{"compound": "CsNaMoO4", "space_group": "I-4", "method": "r2SCAN", "self-trapping energy of the electron polaron [eV]": 0.97, "energy of the self-trapped electron level below the conduction band edge [eV]": 2.16, "E_CBM − E_level for an electron self-trapped on molybdenum [eV]": 2.16}
{"compound": "YOF", "space_group": "P4222", "method": "r2SCAN", "atomic volume [Å^3/atom]": 13.2, "expt.": "YOF (R-3m): volume = 13.10 Å³/atom (diffraction)"}
{"compound": "Hg2GeO4", "space_group": "I41/a", "method": "r2SCAN+rVV10", "magnetic moment per atom [μB/atom]": 0.00}
{"compound": "HgZn2F6", "space_group": "P-31m", "method": "r2SCAN+rVV10", "splitting between the top two valence bands at the VBM [eV]": 0.00, "smallest energy separation to the next band among states near the valence band maximum [eV]": 0.00, "splitting between the spin-up and spin-down conduction band minima [eV]": 0.00, "magnitude of the exchange splitting of the valence band edge [eV]": 0.00}
{"compound": "Ge, doped with 10^20.25 cm⁻³ Ga, grown at 900 °C with 10^0 bar of hydrogen, annealed at 725 °C", "method": "HSE (25% exact exchange in Si, 33% in Ge)", "acceptor energy level [eV]": 0.00983}
{"compound": "EuNiSb", "space_group": "P63/mmc", "method": "r2SCAN", "atomic volume [Å^3/atom]": 23.7}
{"compound": "NdNi2Ge2(100) surface", "space_group": "I4/mmm", "method": "r2SCAN", "r2SCAN molecular adsorption energy of CH4 [eV]": -0.24}
{"compound": "LaAuAl", "space_group": "Pnma", "method": "r2SCAN", "magnetic moment per atom [μB/atom]": 0.00}
{"compound": "PaC(010) surface", "space_group": "Cmcm", "method": "r2SCAN+rVV10", "electron work function [eV]": 2.57}
{"compound": "TiN: the TiN(001) surface with 1 O and 2 H added, and 1 Ti removed, structure 9f746d", "method": "PBEsol", "total energy change from the initial state [eV]": 0.12}
{"compound": "ZrNiGa", "space_group": "P-62m", "method": "r2SCAN", "atomic volume [Å^3/atom]": 15.6}
{"compound": "Bi2Zn5Si4F36(0001) surface", "space_group": "P-3", "method": "HSE06, with the vacuum from r2SCAN+rVV10", "HSE06 depth of the valence band maximum below the vacuum level [eV]": 11.90, "electron affinity χ of the lowest-energy surface calculated with HSE06 [eV]": 7.03}
{"compound": "zinc-blende AlP", "space_group": "F-43m", "system": "(110) surface", "method": "r2SCAN+rVV10", "surface energy σ [J/m2]": 1.17}
{"compound": "Ni2TiAl(10-10) surface", "space_group": "P63/mmc", "system": "spin-paired calculation", "method": "r2SCAN", "electron work function [eV]": 4.05}
{"compound": "PaTe", "space_group": "Pm-3m", "system": "no spin", "method": "r2SCAN+rVV10", "atomic volume [Å^3/atom]": 25.6}
{"compound": "KNi2P2", "space_group": "I4/mmm", "method": "PBE", "E_f [eV atom⁻¹]": -0.52}
{"compound": "NbOBrF2(001) surface", "space_group": "P21", "method": "r2SCAN+rVV10", "VBM depth below vacuum [eV]": 8.07}
{"compound": "BN: monolayer hexagonal BN with 1 C, 1 O and 1 H added, and 1 B and 2 N removed, structure aa0769", "method": "r2SCAN", "total energy change from the initial state [eV]": -2.96}
{"compound": "SnS with Na impurities at 10^18.3 cm⁻³, grown at 350 °C under conditions corresponding to 1 on a scale from anion-poor (0) to anion-rich (1)", "method": "HSE (33% exact exchange) defect energies in mass action", "remark": "an upper limit", "log₁₀ of the concentration of compensating charges in cm⁻³": 12}
{"compound": "SnCl4", "space_group": "P21/c", "method": "DD-r2SCANH with spin-orbit coupling", "computed bandgap [eV]": 4.44}
{"compound": "Zr2AlC", "space_group": "C2/m", "method": "r2SCAN", "magnetic moment per atom [μB/atom]": 0.00}
{"compound": "Ru2VGe", "space_group": "Fm-3m", "method": "r2SCAN", "mass density [g/cc]": 10.10, "energy above the convex hull of competing phases [meV atom⁻¹]": -76, "cohesion energy [eV atom⁻¹]": 5.71, "electronic DOS g(E_F) [per eV per atom]": 0.65}
{"compound": "SrCa4O5", "space_group": "R-3m", "method": "r2SCAN", "atomic volume [Å^3/atom]": 14.4}
{"compound": "MgWO3", "space_group": "P-1", "method": "r2SCAN", "atomic volume [Å^3/atom]": 10.7}
{"compound": "Cs3Sc(AsO4)2", "space_group": "P-3m1", "method": "r2SCAN", "atomic volume [Å^3/atom]": 17.9}
{"compound": "Li3CuO2", "space_group": "Pn-3m", "method": "rev-vdW-DF2", "E_f [eV atom⁻¹]": -1.42}
{"compound": "InSe with a GaSe content of 20% and cadmium doping of 10^16.9 cm⁻³, for a growth temperature of 650 °C and an anion share of 1", "method": "HSE06 defect and phase energies in mass action", "supersaturation of the dopant [eV]": 0.0307}
{"compound": "CsNaPd4P4", "space_group": "Amm2", "system": "(100) surface", "method": "r2SCAN", "surface energy σ [J/m2]": 0.32}
{"compound": "Co2NiGa3", "space_group": "P21/m", "method": "r2SCAN", "magnetic moment per atom [μB/atom]": 0.31}
{"compound": "Si: silicon with 2 Si removed, in charge state −1, structure 8369a1", "method": "PBEsol", "total energy change from the initial state [eV]": -0.52}
{"compound": "Au2InGa2Sn", "space_group": "Fmm2", "method": "r2SCAN+rVV10", "E_f [eV atom⁻¹]": -0.04}
{"compound": "BaIn3I5", "space_group": "Cmcm", "method": "r2SCAN+rVV10", "E_f [eV atom⁻¹]": -0.99}